Computed values

Q: What does rev-vdW-DF2 give for FeS4Ta (space group P-6m2, hexagonal) (ε_biax = +1.5% in the (0001) plane)?
A: The lattice parameter a is 3.295 Å, the cell parameter along the c axis is 11.55 Å, the crystal density is 5.583 g/cm^3, the mean nearest-neighbour (NN) spacing is 2.387 Å, the minimum distance from Ta to its nearest neighbors is 2.471 Å and the first-shell Ta bond distance (max.) is 2.471 Å.

Q: What does PW91 give for PbS2Sn (space group P4/mmm, tetragonal) (remark: doubtful)?
A: The stiffness matrix element C44 is 20.10 GPa, the polycrystalline Poisson's ratio ν (Hill average) is 0.264, the polycrystalline longitudinal sound velocity is 3.956 km s⁻¹, the shear sound speed (polycrystalline) is 2.242 km s⁻¹ and the Debye temperature derived from elastic moduli is 250.6 K.

Q: What does vdW-DF2 give for cubic perovskite caesium lead triiodide?
A: The polycrystalline Poisson's ratio ν (Hill average) is 0.318, the polycrystalline longitudinal sound velocity is 2.433 km s⁻¹, the shear sound speed (polycrystalline) is 1.257 km s⁻¹ and the Debye temperature derived from elastic moduli is 110.4 K.

Q: What does PBE+D3(BJ) give for ordered CuGaS0.5Se1.5 (space group P3m1, trigonal)?
A: The crystal density is 5.424 g/cm^3, the mean nearest-neighbour (NN) spacing is 2.386 Å, the lattice parameter a is 3.936 Å, the cell parameter along the c axis is 12.22 Å and the Cu-site bond length averaged over the 4 nearest neighbours is 2.335 Å.

Q: What does PBE give for corundum-type diindium trisulfide (ε_biax = +0.8% in the (0001) plane)?
A: The strain energy is 1.185 meV per atom and the mean biaxial stress (tension positive) is 1.071 GPa.

Task: estimate the LDA result for SnSi4C5 (space group R3m) (+1.5% biaxial strain in the (0001) plane).
Answer: orientationally averaged effective hole mass (harmonic average) 0.626 mₑ, strain energy 8.180 meV per atom and mean biaxial stress (tension positive) 7.663 GPa

Task: estimate the HSE06@PBE result for ordered Ga1.5Al0.5S3 (space group Cm, monoclinic).
Answer: theoretical band gap 2.0 eV

Task: estimate the PBE result for YSc2In3N6 (space group Cm) (-1.2% biaxial strain in the (001) plane) (remark: doubtful).
Answer: CBM effective mass 0.21 mₑ

Task: estimate the PET-MAD-S 1.6 (machine-learned potential) result for Ge5SiTaW2 (space group Cm, monoclinic) (remark: without LO-TO splitting).
Answer: highest phonon wavenumber at q = 0 (without LO–TO splitting) 312 cm-1

Task: estimate the PBEsol result for CdPbSeTe (space group P3m1, trigonal).
Answer: formation enthalpy -0.3 eV atom⁻¹

Task: estimate the PBE result for ordered K3Ta0.5Nb0.5Se8 (space group C2, monoclinic) (ε_biax = +2% in the (001) plane).
Answer: cell volume per atom 32 Å³/atom

Q: What does PET-OMat-S (machine-learned potential) give for YSc6GaN8 (space group C2/m)?
A: The cell volume per atom is 12 Å³/atom.

Task: estimate the r2SCAN result for Al2FeO6Sb (space group R3, rhombohedral).
Answer: maximum site-projected spin moment 4.060 μB

Task: estimate the SCAN result for ordered Si0.5Ge0.5 (space group Ama2, orthorhombic) (-0.8% strain applied along the [100] axis).
Answer: theoretical lowest direct band-gap energy E_dir 0.594 eV

Task: estimate the r2SCAN+D3(BJ) result for a 2D sheet of Cd2Cl6Zn (biaxially strained in plane by +3.6%).
Answer: ionisation energy 8.3 eV

Task: estimate the MACE-MPA-0 (machine-learned potential) result for In4NP3 (space group P-43m, cubic) (ε_biax = -0.8% in the (001) plane).
Answer: cell volume per atom 23 Å³/atom

Q: What does PBEsol give for N3Sc2Y (space group P-3m1, trigonal)?
A: The cell volume per atom is 12 Å³/atom.

Q: What does PBE give for AlInGa2Sb4 (space group Pm)?
A: The lattice parameter a is 6.314 Å, the b lattice parameter is 4.469 Å and the conventional unit cell angle β is 90.03 degrees.

Task: estimate the r2SCAN+D4 result for α-quartz silicon(IV) oxide.
Answer: cell volume per atom 12 Å³/atom
Measurements on it find a volume of 12.58 Å³/atom (298 K, diffraction).

Q: What does MACE-MPA-0+D3(BJ) (machine-learned potential) give for HfSSe (space group P3m1, trigonal) (-1.5% strain applied along the [0001] axis)?
A: The minimum optical phonon frequency ω_min at the Γ point (imaginary modes negative) is 128.3 cm-1.

Q: What does PBEsol give for O8TiV3 (space group C2/m, monoclinic) (shear strain of +2.25% between the [100] and [010] directions)?
A: The magnetic moment is 0.2 μB/atom.

Task: estimate the PBEsol result for AuCs (space group Pm-3m, cubic) (remark: without LO-TO splitting).
Answer: highest phonon wavenumber at q = 0 (without LO–TO splitting) 59 cm-1

Q: What does r2SCAN give for a sheet of WMoTe4?
A: The lattice parameter a is 3.499 Å, the b lattice parameter is 6.322 Å, the mean nearest-neighbour (NN) spacing is 2.743 Å and the out-of-plane distance between the outermost atoms is 4.123 Å.

Task: estimate the PBEsol result for AgNa4Cl5 (space group Immm) (-3% biaxial strain in the (001) plane).
Answer: first-shell Cl bond distance (max.) 2.802 Å and ε_⊥ (normal to the (001) plane) 2.909 %

Task: estimate the PBE result for ordered CdS0.5Se0.5 (space group P3m1, trigonal) (ε_biax = -2.4% in the (0001) plane).
Answer: lattice parameter a 4.188 Å, cell parameter along the c axis 7.150 Å, crystal density 5.136 g/cm^3, mean nearest-neighbour (NN) spacing 2.580 Å, minimum distance from Cd to its nearest neighbors 2.558 Å and first-shell Cd bond distance (max.) 2.676 Å

Q: What does r2SCAN give for Ag3CoNi2 (space group Cm, monoclinic)?
A: The magnetic moment is 0.5 μB/atom.

Task: estimate the LDA result for MoOS (space group P4/nmm, tetragonal).
Answer: cell volume per atom 13 Å³/atom

Task: estimate the PBE+U result for Al3Gd2Pt6 (space group R-3c, rhombohedral).
Answer: formation enthalpy -1.0 eV atom⁻¹

Q: What does SCAN give for Li2NbO6Sb (space group P4/mmm, tetragonal)?
A: The CBM effective mass is 0.27 mₑ.

Task: estimate the PBE+U result for Ag2CrMn3O8 (space group R-3m, rhombohedral).
Answer: lattice parameter a 6.222 Å and cell parameter along the c axis 15.07 Å

Q: What does PBEsol give for MnO3Zr (space group R-3, rhombohedral) (-0.8% strain applied along the [1-100] axis)?
A: The cell volume per atom is 12 Å³/atom.

Task: estimate the PBE result for B2NP (space group R3m, rhombohedral).
Answer: orientationally averaged effective hole mass (harmonic average) 0.302 mₑ, VRH shear modulus G 182.9 GPa, E_VRH 426.6 GPa, stiffness matrix element C11 424.9 GPa and stiffness matrix element C12 99.20 GPa